First-principles data

| compound | space group | system | functional | remark | result | lab value |
|---|---|---|---|---|---|---|
| GeSiS2Se2 | C2 | +0.5% uniaxial strain along [001] | LDA | - | min. optical phonon freq. at Γ (imag. as negative) 58.06 cm-1; ε∞ (isotropic average) 7.143; isotropically averaged refractive index n(λ → ∞) 2.673 | - |
| Na2Zn2O3 | P2_1/c, monoclinic | under biaxial strain of -2.4% in the (100) plane | mBJ | - | harmonic average of the effective mass of holes over crystal directions 1.281 mₑ | - |
| TiSiC2 | R3m, rhombohedral | under biaxial strain of -2% in the (0001) plane | PBEsol | - | harmonic average of the effective mass of holes over crystal directions 1.377 mₑ; strain energy Es 12.44 meV atom⁻¹; mean in-plane normal stress in the tension-positive convention -8.804 GPa | - |
| WMoSSe3 | - | atomically thin sheet | RPBE+SOC | doubtful | ionization potential 4.88 eV | - |
| In4TeSeS2 | - | atomically thin sheet, +1% in-plane uniaxial strain perpendicular to the shortest lattice vector | GLLB-SC | - | calculated E_gap 2.31 eV | - |
| Hf3ZrSe8 | P-4m2, tetragonal | - | MACE-MPA-0 (machine-learned potential) | without LO-TO splitting | ω_max(Γ) 212 cm-1 | - |
| IrCo3 | P-6m2, hexagonal | under biaxial strain of -2% in the (0001) plane | PET-OMat-S (machine-learned potential) | - | strain energy Es 14.63 meV atom⁻¹; mean in-plane normal stress in the tension-positive convention -10.17 GPa | - |
| SbTaS4 | P3m1, trigonal | - | SCAN | - | calculated E_gap 0.00 eV | - |
| PbSrTi2O6 | P4mm, tetragonal | +1.5% uniaxial deformation along [110] | GLLB-SC | - | calculated E_gap 3.73 eV | Pb0.5Sr0.5TiO3 (alloy): optical gap 3.55 eV (film) |
| octalithium stannate | R-3, rhombohedral | under biaxial strain of -2% in the (10-10) plane | PBEsol | - | lattice parameter c 14.97 Å; volumetric mass density 3.510 g/cm^3; mean nearest-neighbour distance 1.904 Å; shortest O–neighbor distance in the first coordination shell 1.840 Å; largest O–ligand distance in the first coordination shell 2.123 Å; perpendicular strain ε⊥ along the (10-10) normal 1.381 % | unstrained Li8SnO6 (R-3): a = 5.461, c = 15.278 Å (neutron diffraction) |
| W3Mo | P-1, triclinic | - | EAM (force field) | - | volume per atom 15.9 Å^3/atom | - |
| Ge2Sc2Te5 | P-3m1 | - | rev-vdW-DF2 | - | volume per atom 28.5 Å^3/atom | - |